Computed values

CuO (C2/c)
functional: r²SCANh
formation energy: -0.77 eV per atom
measured: CuO (tenorite, C2/c): formation enthalpy -157.3 kJ/mol (298 K)

IrPdZn₂S₅ (#1)
functional: r²SCAN+rVV10
formation energy: -0.64 eV per atom

Na2CuO2 (Cmc21)
functional: r²SCAN+U
shear modulus: 28 GPa
Young's modulus: 76 GPa

Na6Cd2O2(O2)3 (R3m)
functional: r²SCAN+rVV10
shear modulus: 20 GPa
Young's modulus: 54 GPa

FeMnF₆ (#15)
functional: r²SCAN+U
largest altermagnetic splitting: 0.30 eV
mean altermagnetic splitting: 0.104 eV
lead of the best altermagnetic order over the best other: 9.0 meV per magnetic atom

KCuHfS3 (Cmcm)
functional: DFT-HSE06
computed band gap: 1.64 eV
measured: optical gap 1.7 eV (roughly, at an unstated temperature, by diffuse reflectance, on a powder)

GaSmRbH₇ (#139)
functional: DFT-r2SCAN
remark: 4f moments left out
magnetic moment: 0.00 μB per atom

Pd₅CoSi₂ (#31)
functional: DFT-r2SCAN
formation energy: -0.46 eV per atom